Computed values

- cubic zirconium mononitride (ZrN) (Fm-3m), using the TiN cell parameters: CHGNet 0.3.0 (machine-learned potential) shear modulus (Hill average) 116.2 GPa, Young's modulus (Hill average) 333.4 GPa, elastic constant C11 1301 GPa, elastic constant C12 623.8 GPa, elastic constant C44 45.53 GPa, Poisson's ratio (Hill average) 0.435; vs expt.: unstrained ZrN (cubic rocksalt, Fm-3m): shear modulus 157 GPa; unstrained ZrN (fcc, Fm-3m): Young's modulus 510 GPa
- tetragonal HfO6RuSr2 (P4/mmm): SevenNet-l3i5 (machine-learned potential) shear modulus (Hill average) 86.33 GPa, Young's modulus (Hill average) 220.6 GPa, Poisson's ratio (Hill average) 0.277, longitudinal speed of sound in a polycrystal 6.405 km/s, transverse speed of sound in a polycrystal 3.555 km/s, elastic Debye temperature 496.5 K
- monoclinic As2GaIn2P (Cm): GGA-PBEsol shear modulus (Hill average) 32.37 GPa, Young's modulus (Hill average) 82.82 GPa, Poisson's ratio (Hill average) 0.279, Vickers hardness (empirical estimate) 4.889 GPa, longitudinal speed of sound in a polycrystal 4.488 km/s, transverse speed of sound in a polycrystal 2.484 km/s
- trigonal HfN3TiW (P3m1): PET-OMAD-S (machine-learned potential) shear modulus (Hill average) 97.98 GPa, Young's modulus (Hill average) 264.1 GPa, elastic constant C11 395.2 GPa, elastic constant C12 189.3 GPa, elastic constant C13 270.8 GPa, elastic constant C33 365.9 GPa
- trigonal AlInN3Sc (P3m1): GGA-PBEsol shear modulus (Hill average) 127.2 GPa, Young's modulus (Hill average) 318.2 GPa, elastic constant C11 405.0 GPa, elastic constant C12 134.3 GPa, elastic constant C13 99.81 GPa
- Sn3S5Se (P3m1): DFT-LDA shear modulus (Hill average) 25.09 GPa, Young's modulus (Hill average) 62.62 GPa, elastic constant C11 135.9 GPa, elastic constant C12 36.78 GPa, elastic constant C13 20.74 GPa
- Zr3Hf (Pm-3m): PET-OMat-S (machine-learned potential) shear modulus (Hill average) 32.02 GPa, Young's modulus (Hill average) 85.46 GPa, elastic constant C11 113.0 GPa, elastic constant C12 72.48 GPa, elastic constant C44 43.56 GPa, Poisson's ratio (Hill average) 0.334
- orthorhombic Ge3Si7W5 (Fmm2): PET-MAD-S 1.6 (machine-learned potential) shear modulus (Hill average) 161.9 GPa, Young's modulus (Hill average) 379.3 GPa
- wurtzite indium(III) phosphide (P6_3mc): PET-OMat-S (machine-learned potential) shear modulus (Hill average) 31.41 GPa, Young's modulus (Hill average) 79.72 GPa, elastic constant C11 102.1 GPa, elastic constant C12 41.41 GPa, elastic constant C13 27.72 GPa, elastic constant C33 120.0 GPa; vs expt.: InP (F-43m): shear modulus 34.3 GPa (isotropic average of measured elastic constants); InP (zincblende, F-43m): Young's modulus 93.8 GPa (isotropic polycrystal average)
- cubic Ru3Sb (Pm-3m): SevenNet-l3i5 (machine-learned potential) shear modulus (Hill average) 44.18 GPa, Young's modulus (Hill average) 125.3 GPa, elastic constant C11 300.8 GPa, elastic constant C12 230.3 GPa, elastic constant C44 51.38 GPa, Poisson's ratio (Hill average) 0.418
- trigonal AsGaInN (P3m1): PET-MAD-S 1.6 (machine-learned potential) shear modulus (Hill average) 45.02 GPa, Young's modulus (Hill average) 115.7 GPa, elastic constant C11 157.9 GPa, elastic constant C12 58.61 GPa, elastic constant C13 47.89 GPa, elastic constant C33 184.3 GPa
- trigonal S3SeZr2 (P3m1): PBE+D3(BJ) shear modulus (Hill average) 17.04 GPa, Young's modulus (Hill average) 45.05 GPa, elastic constant C11 130.9 GPa, elastic constant C12 53.57 GPa, elastic constant C13 14.89 GPa, elastic constant C33 37.62 GPa
- AgAuTe (Cmcm): GGA-PBEsol (remark: doubtful) shear modulus (Hill average) 15.47 GPa, Young's modulus (Hill average) 41.34 GPa, Poisson's ratio (Hill average) 0.336, longitudinal speed of sound in a polycrystal 2.535 km/s, transverse speed of sound in a polycrystal 1.260 km/s, elastic Debye temperature 144.8 K
- B3 titanium mononitride: PET-OMat-S (machine-learned potential) shear modulus (Hill average) 73.02 GPa, Young's modulus (Hill average) 195.1 GPa, energy relative to the rocksalt structure 296.6 meV/atom; vs expt.: TiN (Fm-3m): shear modulus 176.2 GPa, Young's modulus 440 GPa
- rhombohedral Ga2SeTe (R3m): PET-MAD-S 1.6+D3(BJ) (machine-learned potential) shear modulus (Hill average) 18.46 GPa, Young's modulus (Hill average) 45.55 GPa, elastic constant C11 85.05 GPa, elastic constant C12 20.95 GPa, elastic constant C13 9.86 GPa, elastic constant C33 33.97 GPa
- rhombohedral CSiTaZr (R3m): PET-OMat-S (machine-learned potential) shear modulus (Hill average) 34.65 GPa, Young's modulus (Hill average) 97.21 GPa, elastic constant C11 250.5 GPa, elastic constant C12 118.2 GPa, elastic constant C13 123.4 GPa, elastic constant C33 268.0 GPa
- Pb2GaSbO6 (P4/mmm): PET-MAD-S 1.6 (machine-learned potential) shear modulus (Hill average) 92.25 GPa, Young's modulus (Hill average) 233.6 GPa, elastic constant C11 313.5 GPa, elastic constant C12 104.8 GPa, elastic constant C13 104.2 GPa, elastic constant C33 253.0 GPa
- tetragonal Ba2HfO4 (I4/mmm): GGA-PBE shear modulus (Hill average) 59.67 GPa, Young's modulus (Hill average) 151.6 GPa, elastic constant C11 222.4 GPa, elastic constant C12 55.04 GPa, elastic constant C13 63.19 GPa
- orthorhombic AsMoPRb2 (Immm): SevenNet-0 (machine-learned potential) shear modulus (Hill average) 22.41 GPa, Young's modulus (Hill average) 57.75 GPa
- half-Heusler ScNiSb (F-43m): r²SCAN shear modulus (Hill average) 73.26 GPa, Young's modulus (Hill average) 180.3 GPa, elastic constant C11 215.4 GPa, elastic constant C12 59.75 GPa, elastic constant C44 70.35 GPa
- monoclinic Al2InN4Sc (Pm): PET-OMat-S (machine-learned potential) shear modulus (Hill average) 70.68 GPa, Young's modulus (Hill average) 183.5 GPa, Poisson's ratio (Hill average) 0.298, longitudinal speed of sound in a polycrystal 7.527 km/s, transverse speed of sound in a polycrystal 4.039 km/s, elastic Debye temperature 572.2 K
- trigonal SiSn5 (P-3m1): PW91 shear modulus (Hill average) 21.52 GPa, Young's modulus (Hill average) 54.76 GPa, elastic constant C11 70.73 GPa, elastic constant C12 28.49 GPa, elastic constant C13 21.51 GPa, elastic constant C33 76.90 GPa
- SiC7 (P-43m): DFT-LDA shear modulus (Hill average) 365.9 GPa, Young's modulus (Hill average) 820.9 GPa, elastic constant C11 765.7 GPa, elastic constant C12 159.9 GPa, elastic constant C44 415.1 GPa
- rhombohedral AsBiIn4P2 (R3m): GFN1-xTB (tight binding) shear modulus (Hill average) 15.92 GPa, Young's modulus (Hill average) 43.43 GPa, elastic constant C11 78.21 GPa, elastic constant C12 43.95 GPa, elastic constant C13 38.67 GPa, elastic constant C33 79.29 GPa
- MnRuNiGe (F-43m): MACE-MPA-0 (machine-learned potential) shear modulus (Hill average) 42.91 GPa, Young's modulus (Hill average) 120.2 GPa, elastic constant C11 224.0 GPa, elastic constant C12 192.2 GPa, elastic constant C44 81.32 GPa, Poisson's ratio (Hill average) 0.401
- rock-salt GaAs (Fm-3m): GFN1-xTB (tight binding) shear modulus (Hill average) 19.91 GPa, Young's modulus (Hill average) 54.41 GPa, energy relative to the wurtzite structure 209.7 meV/atom; vs expt.: GaAs (F-43m): shear modulus 46.6 GPa, Young's modulus 123 GPa
- orthorhombic Co5Cu3 (Fmm2): SevenNet-0 (machine-learned potential) shear modulus (Hill average) 49.39 GPa, Young's modulus (Hill average) 133.5 GPa
- cubic I6Rb2W (Fm-3m): PET-OMat-S (machine-learned potential) shear modulus (Hill average) 4.70 GPa, Young's modulus (Hill average) 11.90 GPa, elastic constant C11 11.92 GPa, elastic constant C12 6.76 GPa, elastic constant C44 7.02 GPa, Poisson's ratio (Hill average) 0.266
- orthorhombic CoFe2Pd (Pmmm): MACE-MPA-0 (machine-learned potential) shear modulus (Hill average) 39.87 GPa, Young's modulus (Hill average) 110.0 GPa, Poisson's ratio (Hill average) 0.380, longitudinal speed of sound in a polycrystal 4.787 km/s, transverse speed of sound in a polycrystal 2.109 km/s, elastic Debye temperature 302.8 K
- tetragonal B2FeMn (I-4m2): MACE-MPA-0 (machine-learned potential) shear modulus (Hill average) 203.9 GPa, Young's modulus (Hill average) 481.5 GPa, elastic constant C11 415.9 GPa, elastic constant C12 178.3 GPa, elastic constant C13 140.9 GPa, elastic constant C33 513.6 GPa
- gray selenium (Se): GGA-PBEsol shear modulus (Hill average) 19.51 GPa, Young's modulus (Hill average) 47.81 GPa, elastic constant C11 36.83 GPa, elastic constant C12 10.49 GPa, elastic constant C13 28.83 GPa; vs expt.: shear modulus 9 GPa, Young's modulus 24 GPa, C11 19.8 GPa (single crystal), C12 6.6 GPa (at room temperature, on a single crystal), C13 26.2 GPa (hexagonal, single crystal, 300 K)
- SiGe (P63/mmc): MACE-MPA-0 (machine-learned potential) shear modulus (Hill average) 21.51 GPa, Young's modulus (Hill average) 59.01 GPa, energy relative to the Pmna structure 348.1 meV/atom